Simulation summary

tetragonal Sc8ZnIn23 (P4/mmm, tetragonal); r2SCAN meta-GGA; volume: 22 Å³ per atom
monoclinic Cd5ZnO6 (C2/m, monoclinic); r2SCAN meta-GGA; bulk modulus: 152 GPa
trigonal Li2ReBr6 (P-31m, trigonal); r²SCAN+rVV10; calculated band gap: 1.8 eV
β-Mn-type Mo3Al2C, (110) slab; the study of adsorption in BEEF-vdW (on RPBE's structures); spread of the adsorption energy of H over BEEF-vdW's ensemble: 0.08 eV; spread of the adsorption energy of N over BEEF-vdW's ensemble: 0.20 eV; spread of the adsorption energy of H less that of N over BEEF-vdW's ensemble: 0.23 eV
tetragonal AuInTe2 (I-42m, tetragonal); r2SCAN meta-GGA; bulk modulus: 19 GPa
rhombohedral SmZnPO (R-3m, rhombohedral); r²SCAN+rVV10 (remark: 4f levels left out); calculated band gap: 1.5 eV
orthorhombic NH4PbCl3 (Pnma, orthorhombic); HSE06 hybrid DFT; calculated least direct gap: 4.38 eV
tetragonal Sr2Co4GaSi3 (P4mm, tetragonal); r2SCAN meta-GGA; bulk modulus: 79 GPa
orthorhombic SrNi10As6 (Pnma, orthorhombic); r2SCAN meta-GGA; bulk modulus: 132 GPa
orthorhombic CaAu (Cmcm, orthorhombic), (010) slab; r²SCAN+rVV10; surface energy: 0.8 J/m²
tetragonal MnNi15Zn4 (P4/mmm, tetragonal); r2SCAN meta-GGA; calculated band gap: 0.0 eV
Ti3Fe (Immm); r2SCAN meta-GGA; formation energy: -0.1 eV per atom
hexagonal Nb5Pt3 (P63/mcm, hexagonal); r2SCAN meta-GGA; formation energy: -0.4 eV per atom
Cu2GeSe2S (Cmc21); r²SCAN+rVV10; magnetic moment: 0.0 μB per atom
Zr2RhGe2 (C2/m), (001) surface; r2SCAN meta-GGA; surface energy: 1.7 J/m²
palmierite-type Sr3V2O8, gap: HSE06; the Bethe-Salpeter equation (on r²SCAN's bands); binding energy of the lowest singlet exciton by the Bethe-Salpeter equation: 2.161 eV; separation of the lowest singlet from the first that isn't dark: 92 meV; height of the lowest singlet exciton above the lowest triplet: 340.5 meV
orthorhombic IrAl2 (Pnma, orthorhombic), (102) slab; r2SCAN meta-GGA; surface energy: 1.7 J/m²
hexagonal BaAl2O4 (P63, hexagonal); derived from HSE06, and from the study of self-trapping (r²SCAN, with the carrier's self-interaction removed), with any spin-orbit correction; calculated band gap, with any spin-orbit shift, less the depth of the self-trapped hole's level: 3.62 eV
scheelite-type BaMoO4; r2SCAN meta-GGA; shear modulus: 26 GPa; Young's modulus: 68 GPa
tetragonal Ti2CN (P4/mmm, tetragonal), dilute Sr solute; r2SCAN meta-GGA; heat of solution of Sr: 3.72 eV; heat of solution of Sr at saturation: 4.32 eV; change of volume by one atom of Sr: 13.6 Å³
triclinic Cu23VO24 (P-1, triclinic); r²SCAN+U; largest atomic moment: 0.93 μB; magnetisation: 0.05 T; lead of parallel spins over the best other order: -37.9 meV per magnetic atom
SrMg2N2 (P-3m1); HISS; calculated band gap by HISS: 3.64 eV; calculated excess of the least direct gap over the band gap by HISS: 0.03 eV
triclinic MgSi2B2O8 (P-1, triclinic), (100) slab; r²SCAN+rVV10; surface energy: 0.5 J/m²
SrGaSiH (P3m1); r2SCAN meta-GGA; volume: 19 Å³ per atom; vs measured: volume 19.00 Å³/atom (diffraction)
monoclinic NaSbO2 (C2/c, monoclinic); r2SCAN meta-GGA; bulk modulus: 37 GPa
orthorhombic ZnSiAsP (I212121, orthorhombic), (110) slab; HSE06, as a correction to r²SCAN+rVV10; ionisation energy by HSE06: 5.64 eV; electron affinity by HSE06: 3.85 eV
rhombohedral La2Rh2Zn15 (R-3m, rhombohedral), (10-11) slab; r2SCAN meta-GGA; adsorption energy of whole H2 in r2SCAN: -0.12 eV
rhombohedral LuBi3O6 (R-3, rhombohedral); r2SCAN meta-GGA; shear modulus: 35 GPa; Young's modulus: 87 GPa
anti-K2NiF4-type Ca4Sb2O; an optimally tuned hybrid with spin-orbit coupling; calculated band gap: 1.7 eV
NaSrTa2O6 (Cmmm); r2SCAN meta-GGA; volume: 13 Å³ per atom
orthorhombic TbTeBr (Pmmn, orthorhombic); HSE06 hybrid DFT (remark: 4f levels left out); calculated band gap: 1.9 eV
Fe2TiSi (Fm-3m); r²SCANh; calculated least direct gap: 1.75 eV; density: 7.00 g/cm³; energy above competing phases: 73 meV/atom; vs measured: Fe2TiSi (full Heusler L2_1, Fm-3m): band gap 0.4 eV (film, 300 K, optical absorption)